Simulation summary

With r²SCAN+rVV10, we obtain for α-mercury(I) molybdate (space group C2/c) a net moment of 0.0 μB/atom.
With r2SCAN, we obtain for Au1 Cl2 Cu1 (space group C2/c) a hole mass in the heaviest direction of 5.04 mₑ, a holes' distance to the next band at their edge of 0.39 eV, an electrons' least distance to the next band, among the states near their edge of 0.30 eV, a holes' least distance to the next band, among the states near their edge of 0.30 eV, a greatest mass of either carrier in any direction in r2SCAN of 5.04 mₑ and a greater of the two carriers' density-of-states masses in r2SCAN of 2.01 mₑ.
With PBEsol, at 300 K with vibrations, we obtain for Ga13 Nb5 (space group Cmmm) a volume at 300 K with vibrations by PBEsol of 15.79 Å³ per atom. Experiment gives Ga13 Nb5 (Cmmm) a volume of 15.99 Å³/atom (diffraction).
With r²SCAN+rVV10, we obtain for B2 In1 Ti2 (space group P-6m2) a width of the hyperbolic range of photon energy of 0.00 eV, a chroma C* of 5, a lightness L* of 73, a redness a* of 5, a yellowness b* of -2 and a least plasma energy over polarisations of 2.20 eV.
With r²SCAN+rVV10, we obtain for thorium monotelluride (space group Pm-3m) a share of sunlight that a flat surface absorbs of 50 %, a plasmonic quality −ε1/ε2 at 633 nm of 0.00, a reflectance at 633 nm of 37 %, a transmittance of daylight through a film 200 nm thick of 0.0 %, a contrast of the reflectance between polarisations at 633 nm of 0 points and a ratio of the second-greatest to the greatest of the three principal plasma energies of 1.
Calculations on Os1 V1 (space group Pm-3m) with r2SCAN yield a largest atomic moment of 0.82 μB, a magnetisation of 0.31 T, a size of the spin polarisation at Fermi level of 65 % and a lead of parallel spins over the best other order of 41 meV per magnetic atom.
With a constant relaxation time in r²SCAN with spin-orbit coupling, we obtain for H6 Mg1 Th1 (space group R-3m) (temperature: 600, doping: 21) a Seebeck coefficient with 10²¹ electrons per cm³ at 600 K from the bands alone of -127 μV/K and a Seebeck coefficient with 10²¹ holes per cm³ at 600 K from the bands alone of 209 μV/K.
Calculations on Bi1 O2 Y2 (space group I4/mmm) with r²SCAN+rVV10, from the optical spectrum yield a plasma energy of the free electrons of 4.85 eV.
With r2SCAN, we obtain for P8 Zn1 Zr7 (space group Fm-3m) a theoretical band gap of 0.0 eV.
With PBEsol, we obtain for NaPbF3 (space group R3c) a least principal strain coefficient in a field along the polar axis of 5.2 pC/N, a largest coupling of a shear thickness vibration of 19.5 %, a largest transverse coefficient e31,f of a clamped film of 0.84 C/m² and a largest harvesting figure e31,f²/ε of 4.6 GPa.
With DD-r²SCANH with spin-orbit coupling, we obtain for O4 Ta1 Tl3 (space group P63/m) a theoretical band gap of 3.0 eV.
Calculations on NaZrCl4 (space group P2/m) with HSE06+D3 yield an energy of formation of -2.0 eV/atom.
With r²SCAN+rVV10, we obtain for CsInI3 (space group Pm-3m) a net moment of 0.0 μB/atom.
Calculations on Ga1 Ge2 Pt1 Sr2 (space group P3m1) (wavelength: 633, thickness: 10) with r²SCAN+rVV10, from the optical spectrum yield a plasma energy of the free electrons of 3.46 eV.
With r2SCAN, we obtain for Ca1 Ga1 Si1 (space group P-6m2) a share of sunlight that a flat surface absorbs of 54 %, a plasmonic quality −ε1/ε2 at 633 nm of 0.00, a reflectance at 633 nm of 27 % and a transmittance of daylight through a film 10 nm thick of 43 %.
With r2SCAN, we obtain for BaLaIn2 (space group I4/mmm) a density of 6.19 g/cm³, an energy above competing phases of 61 meV/atom, a cohesive energy of 3.24 eV/atom and a states at Fermi level of 0.43 per eV per atom.